First-principles data

In6N5P [P3m1] was studied in PBE+D3, where its average volume per atom equals 17.2 A^3/atom.
Within PBE+D3(BJ), orthorhombic AlB7N8 [Fmm2, No. 42] (at 2 gigapascals) is found to have an average volume per atom of 9.0 A^3/atom.
shandite-type Ni3Sn2S2 ((11-20) plane strained biaxially by +3%) was studied in PET-MAD-S 1.6 (machine-learned potential), where its average volume per atom equals 16.9 A^3/atom. When unstrained Ni3Sn2S2 (R-3m) is measured, the volume is 16.25 Å³/atom (diffraction).
trigonal SnO2 (tin(IV) oxide) [P3_121, No. 152] was studied in DFT (LDA), where its average volume per atom equals 14.3 A^3/atom. When SnO2 (P42/mnm) is measured, the volume is 11.92 Å³/atom (diffraction).
orthorhombic AuZn2Ga2 [Ccc2, No. 37] ((010) plane strained biaxially by -1.5%) was studied in MACE-MPA-0 (machine-learned potential) (remark: doubtful: it relaxed to a cell whose proportions differ from the given one's by over 8%), where its average volume per atom equals 18.0 A^3/atom.
Within vdW-DF2, TiTaW2Mo4 [P4/mmm] (+2.25% biaxial strain in the (001) plane) is found to have an average volume per atom of 17.5 A^3/atom.
tetragonal Pb2RuTiO6 [I4/m, No. 87] was studied in DFT-PBEsol, where its average volume per atom equals 12.1 A^3/atom.
orthorhombic Ti3CN2 [Immm, No. 71] ((001) plane strained biaxially by -0.8%) was studied in PET-OMAD-S (machine-learned potential), where its average volume per atom equals 9.4 A^3/atom.
Within DFT-PBEsol, Pd4Se3S5 [R3] (+1% biaxial strain in the (10-10) plane) is found to have an average volume per atom of 17.9 A^3/atom.
Within PET-MAD-S 1.6 (machine-learned potential), rhombohedral Mg3Zn2O5 [R-3m, No. 166] (at 8 gigapascals) is found to have an average volume per atom of 9.1 A^3/atom.
ZnHfP2 [R3m] (at 1 GPa) was studied in PET-MAD-S 1.6 (machine-learned potential), where its average volume per atom equals 22.2 A^3/atom.
Within SevenNet-l3i5+D3(BJ) (machine-learned potential), triclinic In2GaAlP4 [P1, No. 1] (ordered P1 structure with 50% unlike-atom pairs) is found to have an average volume per atom of 22.8 A^3/atom.
rhombohedral Cd5Se2Te3 [R3m, No. 160] was studied in bond-order (force field), where its average volume per atom equals 31.3 A^3/atom.
Within r²SCAN+rVV10+SOC, tetragonal CaCdPF [P4/nmm, No. 129] is found to have an average volume per atom of 18.1 A^3/atom.
triclinic Ta3WC4 [P-1, No. 2] (ordered C2/m structure with 42% unlike-atom pairs) was studied in SevenNet-l3i5 (machine-learned potential), where its average volume per atom equals 11.1 A^3/atom.
trigonal MgCdS2 [P3m1, No. 156] was studied in PET-OMAD-S (machine-learned potential), where its average volume per atom equals 23.6 A^3/atom.
Within LAK, Sn3GeO8 [P2] is found to have an average volume per atom of 11.3 A^3/atom.
rock-salt LiCl [Fm-3m] was studied in DFT-r2SCAN, where its average volume per atom equals 16.5 A^3/atom. Experimentally, it has a volume of 17.00 Å³/atom (diffraction).
trigonal CdZnSSe [P3m1, No. 156] was studied in DFT-PBE, where its average volume per atom equals 24.8 A^3/atom.
orthorhombic SnGe7 [Amm2, No. 38] was studied in PET-OMAD-S (machine-learned potential), where its average volume per atom equals 24.2 A^3/atom.
Within DFT (LDA), tetragonal Ge3S2Se [I4/mmm, No. 139] is found to have an average volume per atom of 19.4 A^3/atom.
trigonal Ga2AlP3 [P3m1, No. 156] was studied in GFN1-xTB (tight binding), where its average volume per atom equals 22.1 A^3/atom.
trigonal BaMg2P2 [P-3m1, No. 164] ((10-10) plane strained biaxially by +1.2%) was studied in DFT-PBE, where its average volume per atom equals 25.8 A^3/atom.
trigonal NaGe2 [P-3m1, No. 164] was studied in PET-OMAD-S (machine-learned potential), where its average volume per atom equals 23.4 A^3/atom.
orthorhombic BaSrTi2O6 (BST 50/50) [Amm2, No. 38] ((001) plane strained biaxially by -3%) was studied in rigid-ion Morse (force field) (remark: doubtful: it relaxed to a cell whose proportions differ from the given one's by over 8%), where its average volume per atom equals 12.1 A^3/atom.
Within PET-OMat-S (machine-learned potential), WTiO4 [Cmmm] (-2% biaxial strain in the (010) plane) (remark: doubtful: it relaxed to a cell whose proportions differ from the given one's by over 8%) is found to have an average volume per atom of 11.2 A^3/atom.
Within DFT-PBE, orthorhombic NaSbSTe [Pmm2, No. 25] is found to have an average volume per atom of 27.3 A^3/atom.
Within PET-OMAD-S (machine-learned potential), Sr2OsH6 [Fm-3m] is found to have an average volume per atom of 11.9 A^3/atom.
rhombohedral Ge2BiGaTe5 [R3m, No. 160] (at 3 gigapascals) was studied in DFT (LDA), where its average volume per atom equals 26.3 A^3/atom.
Within DFT-PBEsol, tetragonal CuIn3As2Se2 [P-4m2, No. 115] (-1.5% uniaxial deformation along [110]) is found to have an average volume per atom of 26.0 A^3/atom.
α-quartz silicon(IV) oxide was studied in PBE+D3(BJ), where its average volume per atom equals 12.1 A^3/atom. As measured, it has a volume of 12.56 Å³/atom (298 K, diffraction).
Within PET-OMat-S+D3(BJ) (machine-learned potential), Hf3ZrS5Se3 [Cm] is found to have an average volume per atom of 22.8 A^3/atom.